First-principles data

| compound | symmetry | system | measured | theory | remark | result |
|---|---|---|---|---|---|---|
| GeSb | Fm-3m | +1% biaxial strain in the (001) plane | - | RPBE+SOC | doubtful: it includes the strain energy of another functional's geometry | energy relative to the unstrained cell -1.949 meV/atom |
| In5Al2PAs6 | Imm2 | - | - | DFT-PBEsol | doubtful: the gap is so narrow that the bands may be inverted | mean electron mass 0.02 electron masses |
| InGaSe2 | - | sheet, on the lattice of InGaS2 | - | DFT-PBE | doubtful | ionization potential 5.07 eV |
| Fe3Se4 | C2/m | no spin | - | DFT (LDA) | doubtful: it includes the strain energy of another functional's geometry | energy relative to the ferromagnetic start -40.37 meV per Fe atom |
| BaAgTeF | P4/nmm | - | - | DFT-r2SCAN | doubtful: it includes the strain energy of another functional's geometry | energy of formation -2.14 eV per atom |
| MoReS4 | Pm | +3% biaxial strain in the (001) plane | - | PBE+D3(BJ) | - | volume 17.6 Å³ per atom |
| Li2CrOF4 | Cmcm | - | - | PBE+U | - | volume 11.9 Å³ per atom |
| ordered Ge0.8125Si0.1875 | Cm | -1.5% uniaxial strain along [010] | - | Tersoff (force field) | - | energy relative to the unstrained cell 2.262 meV/atom; uniaxial stress, positive in tension -2.155 GPa |
| hcp Cd | P6_3/mmc | - | - | PW91 | - | density of states within about 0.2 eV of the Fermi level 0.219 states/eV per atom; mean Fermi velocity 14.23 10⁵ m/s |
| HgMnS2 | P3m1 | on the lattice of HgZnS2 | - | WC | - | net moment 1.25 μB per atom |
| CuO | P42/mmc | at 4 GPa | - | PBE+D3(BJ) | - | density of states within about 0.2 eV of the Fermi level 0.553 states/eV per atom; mean Fermi velocity 3.001 10⁵ m/s |
| SiC | Amm2 | +3% biaxial strain in the (001) plane, other dimensions held | unstrained SiC (3-layer polytype, F-43m): highest zone-centre phonon 795 cm⁻¹ (Raman) | DFT-PBEsol | without LO-TO splitting | top optical phonon 837 cm⁻¹ |
| NaSb | P4/mmm | +1% biaxial strain in the (001) plane | - | PET-OMat-S (machine-learned potential) | without LO-TO splitting | top optical phonon 169 cm⁻¹ |
| YAl2N3 | P3m1 | - | - | GW (G₀W₀@PBE) | - | calculated band gap 3.01 eV |
| ordered PtS0.2Se1.2Te0.6 | P3m1 | - | - | rev-vdW-DF2 | - | volume 21.5 Å³ per atom |
| Ge7SeTe6 | R3 | - | - | PET-MAD-S 1.6 (machine-learned potential) | - | volume 27.4 Å³ per atom |
| Ru4GePb | P-6 | - | - | DFT-PBE | - | volume 16.3 Å³ per atom |
| 1T-HfS2 | - | +1.12% shear strain between [1-100] and [0001] | - | PBE0 | - | calculated smallest direct gap 3.499 eV |
| Mn2SnTiO6 | R3 | - | - | DFT-HSE06 | - | net moment 0.00 μB per atom |
| ordered ZnSe0.5Te0.5 | P-4m2 | -1% uniaxial strain along [110] | unstrained ZnSe0.5Te0.5 (alloy, F-43m): band gap 2.3 eV | HSE06@PBE | - | calculated band gap 1.67 eV |
| ordered Cd0.5Zn0.5Se | R3m | - | Cd0.5Zn0.5Se (alloy, F-43m): band gap 2.1 eV (experimental value quoted from Adachi's 2009 compilation) | HSE06@PBE | - | calculated smallest direct gap 1.615 eV |
| Si2GeSn | P-4m2 | -0.8% uniaxial strain along [110] | - | DFT-PBE | - | energy relative to the unstrained cell 0.454 meV/atom; uniaxial stress, positive in tension -0.682 GPa |
| ordered Ge0.5Si0.5O2 | I-4 | - | - | DFT-PBE | - | lattice constant a 5.044 Å; lattice constant c 7.501 Å; density 2.866 g/cm³; mean distance to the nearest neighbour 1.657 Å |
| M'-type YTaO4 | - | -3.6% biaxial strain in the (001) plane | unstrained YTaO4 (P2/c): volume 12.21 Å³/atom (diffraction) | PET-OMat-S (machine-learned potential) | - | volume 12.0 Å³ per atom |
| ordered Ba0.5Sr0.5Pd2P2 | C2/m | - | - | PET-OMAD-S (machine-learned potential) | - | volume 17.8 Å³ per atom |
| wurtzite AlN | P63mc | at 6 GPa | AlN (wurtzite, P63mc) at ambient pressure: band gap 6.1 eV (0 K) | GW (G₀W₀@PBEsol) | - | calculated smallest direct gap 5.880 eV |
| VMn2 | P-3m1 | - | - | DFT-PBE | - | density of states at the Fermi level 1.180 states/eV per atom; mean Fermi velocity 3.282 10⁵ m/s |
| ordered Mg0.4Cd0.2Zn0.4O | R3m | +1.5% biaxial strain in the (10-10) plane | - | DFT-PBE | - | hole mass (harmonic mean over directions) 0.589 m_e; energy relative to the unstrained cell 2.963 meV/atom; mean in-plane stress, positive in tension 2.582 GPa |
| PbZnS2 | P3m1 | - | - | rev-vdW-DF2 | - | calculated smallest direct gap 1.475 eV |
| HfSn3Se8 | - | 2D sheet, -1% biaxial strain in its plane | - | PET-OMAD-S (machine-learned potential) | - | energy relative to the unstrained cell 1.956 meV/atom; mean in-plane stress, positive in tension -0.773 N/m |
| TiO2-II | - | -2% uniaxial strain along [010] | TiO2 (Pbcn): band gap 3.18 eV (powder, nanostructure, valence-loss EELS and UV-VIS diffuse reflectance) | DFT-r2SCAN | - | calculated band gap 2.97 eV |
| ordered In0.5Ga0.5As | P3m1 | - | - | DFT-PBEsol | - | volume 25.4 Å³ per atom |